Calculated properties

We ran TM on WNbSeTe3 [#156] (+1.5% [1-100]/[11-20] shear strain) and found that its density of states within about 0.4 eV of the Fermi energy is 0.496 states/eV per atom.
We ran LDA on MgTi2O4 [Cmcm] (-3% biaxial strain in the (001) plane) and found that its density of states within about 0.4 eV of the Fermi energy is 0.376 states/eV per atom.
We ran PBEsol on PdCo3Au3In5 [#156] and found that its density of states within about 0.4 eV of the Fermi energy is 0.792 states/eV per atom, its spin polarization around the Fermi energy is -41.83 % and its largest on-site spin moment is 0.908 Bohr magnetons.
We ran HSE06 on Cu3AgO4 [#65] and found that its density of states within about 0.4 eV of the Fermi energy is 0.393 states/eV per atom.
We ran vdW-DF2 on CoNi12Cu3 [#123] and found that its density of states within about 0.4 eV of the Fermi energy is 1.509 states/eV per atom, its spin polarization around the Fermi energy is -53.25 % and its largest on-site spin moment is 1.741 Bohr magnetons.
When Fe4Ge [I4/m] (spins up-up-down) is calculated with HSE06, the density of states within about 0.4 eV of the Fermi energy is 0.351 states/eV per atom, the spin polarization around the Fermi energy is -10.90 % and the largest on-site spin moment is 2.871 Bohr magnetons.
When Cu4Cd3GeBi4 [#215] is calculated with HSE06, the density of states within about 0.4 eV of the Fermi energy is 0.254 states/eV per atom.
When MnFePtCo [#44] (uniaxial ε_[100] = -3.6%, ε⊥ = 0) is calculated with LDA, the density of states within about 0.4 eV of the Fermi energy is 1.418 states/eV per atom and the largest on-site spin moment is 1.922 Bohr magnetons.
We ran PBEsol on Co4NiVS8 [#160] (+3% (0001) biaxial strain, out-of-plane dimension fixed) and found that its density of states within about 0.4 eV of the Fermi energy is 0.519 states/eV per atom, its spin polarization around the Fermi energy is -16.13 %, its largest on-site spin moment is 1.300 Bohr magnetons, its E_strained − E_unstrained is 23.65 meV/atom and its average in-plane stress (σxx + σyy)/2 (tensile > 0) is 8.294 GPa.
When FeAu [#166] (FM state) is calculated with WC, the density of states within about 0.4 eV of the Fermi energy is 0.910 states/eV per atom, the spin polarization around the Fermi energy is -67.63 % and the largest on-site spin moment is 2.830 Bohr magnetons. When FeAu (P4/mmm) is measured, the ordered moment is 2.5 μB (film, for Fe).
We ran MS0 on NbSn2 [#70] and found that its density of states within about 0.4 eV of the Fermi energy is 0.507 states/eV per atom.
When CsVSe2 [#15] (FM state) is calculated with LDA, the density of states within about 0.4 eV of the Fermi energy is 0.605 states/eV per atom, the spin polarization around the Fermi energy is -9.37 % and the largest on-site spin moment is 0.453 Bohr magnetons.